Simulation summary

Crystal	Space group	expt.	Theory	Result
monoclinic Sr₂SiO₄	-	-	r²SCAN	mean phonon frequency (Sr) 139 cm-1; mean phonon frequency (Si) 594 cm-1; mean phonon frequency (O) 437 cm-1
SnI2O6F2	P21	-	r2SCAN+rVV10	mean phonon frequency (Sn) 207 cm-1; mean phonon frequency (I) 204 cm-1; mean phonon frequency (O) 434 cm-1; mean phonon frequency (F) 285 cm-1
LaY₇O₁₂	I2₁2₁2₁	-	r²SCAN	mean phonon frequency (La) 152 cm-1; mean phonon frequency (Y) 196 cm-1; mean phonon frequency (O) 391 cm-1
Ca₂CuRuO₆	P2₁/c	-	r²SCAN	mean phonon frequency (Ca) 217 cm-1; mean phonon frequency (Cu) 222 cm-1; mean phonon frequency (Ru) 240 cm-1; mean phonon frequency (O) 398 cm-1
Cu₂MnSiTe₄	I4̄2m	-	r2SCAN+rVV10	mean phonon frequency (Cu) 129 cm-1; mean phonon frequency (Mn) 153 cm-1; mean phonon frequency (Si) 311 cm-1; mean phonon frequency (Te) 115 cm-1
AgInSe₂	R3̄m	AgInSe2 (chalcopyrite, I-42d): Debye temperature 138 K (single crystal)	r²SCAN	mean phonon frequency 101 cm-1; Debye temperature of the mean phonon frequency 194 K; widest phonon gap 0 cm-1; zero point energy 18.8 meV/atom; isochoric specific heat at 298 K 0.256 J/(g K)
Ca3Al2As4	Pnnm	-	r²SCAN	mean phonon frequency (Ca) 171 cm-1; mean phonon frequency (Al) 277 cm-1; mean phonon frequency (As) 153 cm-1
SrGa₂Te₂Se₂	Cccm	-	r2SCAN+rVV10	mean phonon frequency (Sr) 93 cm-1; mean phonon frequency (Ga) 169 cm-1; mean phonon frequency (Te) 106 cm-1; mean phonon frequency (Se) 135 cm-1
Au₃O₂(CO₃)₂	P2₁/c	-	r²SCAN	mean phonon frequency (Au) 137 cm-1; mean phonon frequency (C) 978 cm-1; mean phonon frequency (O) 509 cm-1
RbCON₄H	P1̄	-	r²SCAN	mean phonon frequency (Rb) 74 cm-1; mean phonon frequency (C) 962 cm-1; mean phonon frequency (O) 467 cm-1; mean phonon frequency (N) 706 cm-1; mean phonon frequency (H) 1674 cm-1
Cu2WS4	P-42m	-	r2SCAN+rVV10	mean phonon frequency (Cu) 146 cm-1; mean phonon frequency (W) 169 cm-1; mean phonon frequency (S) 278 cm-1
CuMg₂GaSe₄	I4̄2m	-	r²SCAN	mean phonon frequency (Cu) 105 cm-1; mean phonon frequency (Mg) 254 cm-1; mean phonon frequency (Ga) 173 cm-1; mean phonon frequency (Se) 148 cm-1
Li2HfF6	P-31m	-	r²SCAN	mean phonon frequency (Li) 355 cm-1; mean phonon frequency (Hf) 157 cm-1; mean phonon frequency (F) 301 cm-1
Ga5P3Se3	Pmm2	-	r²SCAN	mean phonon frequency (Ga) 178 cm-1; mean phonon frequency (P) 320 cm-1; mean phonon frequency (Se) 151 cm-1
Td-WTe₂	-	Debye temperature 134 K (from the heat capacity)	r2SCAN+rVV10	mean phonon frequency 138 cm-1; Debye temperature of the mean phonon frequency 264 K; widest phonon gap 0 cm-1; zero point energy 25.6 meV/atom; isochoric specific heat at 298 K 0.164 J/(g K)
Co₂Al₅	P6₃/mmc	-	r²SCAN	mean phonon frequency (Co) 215 cm-1; mean phonon frequency (Al) 289 cm-1
Bi₃SbTe₆	R3̄m	-	r2SCAN+rVV10	mean phonon frequency (Bi) 68 cm-1; mean phonon frequency (Sb) 88 cm-1; mean phonon frequency (Te) 89 cm-1
Ga3AsTeSe2	Cm	-	r2SCAN+rVV10	mean phonon frequency (Ga) 171 cm-1; mean phonon frequency (As) 185 cm-1; mean phonon frequency (Te) 116 cm-1; mean phonon frequency (Se) 142 cm-1
NbS₂F₂	P1̄	-	r2SCAN+rVV10	mean phonon frequency (Nb) 256 cm-1; mean phonon frequency (S) 292 cm-1; mean phonon frequency (F) 322 cm-1
LaSF	P4/nmm	-	r²SCAN	mean phonon frequency (La) 122 cm-1; mean phonon frequency (S) 225 cm-1; mean phonon frequency (F) 247 cm-1
C₁₂H₂₄INaO₆	R3̄	-	r2SCAN+rVV10	mean phonon frequency (Na) 215 cm-1; mean phonon frequency (H) 1706 cm-1; mean phonon frequency (C) 831 cm-1; mean phonon frequency (O) 547 cm-1; mean phonon frequency (I) 38 cm-1
NaCl-type BaS	-	-	r2SCAN+rVV10	mean phonon frequency (Ba) 89 cm-1; mean phonon frequency (S) 177 cm-1
Sr₂Fe₂OSe₂F₂	I4/mmm	-	r²SCAN	mean phonon frequency (Sr) 129 cm-1; mean phonon frequency (Fe) 153 cm-1; mean phonon frequency (O) 339 cm-1; mean phonon frequency (Se) 135 cm-1; mean phonon frequency (F) 258 cm-1
HfCuGe₂	P4/nmm	-	r²SCAN	mean phonon frequency (Hf) 119 cm-1; mean phonon frequency (Cu) 158 cm-1; mean phonon frequency (Ge) 172 cm-1